First-principles data

Task: estimate the optB86b-vdW result for L12 TmPt3.
Answer: a 4.061 angstrom
Experiment gives it a = 4.042 Å (ordered Cu3Au type).

Q: What does DFT (PBE) give for rock-salt RbH in Fm-3m?
A: The a is 6.051 angstrom.
Experimentally, it has a = 6.036 Å (X-ray powder diffraction).

Q: What does r²SCAN0 give for η-AuSn4 in Ccce?
A: The a is 6.503 angstrom, the lattice parameter b is 11.790 angstrom and the unit cell dimension c is 6.510 angstrom.
As measured, AuSn4 (Ccce) has a = 6.547, b = 11.757, c = 6.496 Å (X-ray diffraction, on the paper's own axes).

Task: estimate the r2SCAN meta-GGA result for LaIn3 in Pm-3m.
Answer: a 4.768 angstrom
When it is measured, a = 4.732 Å.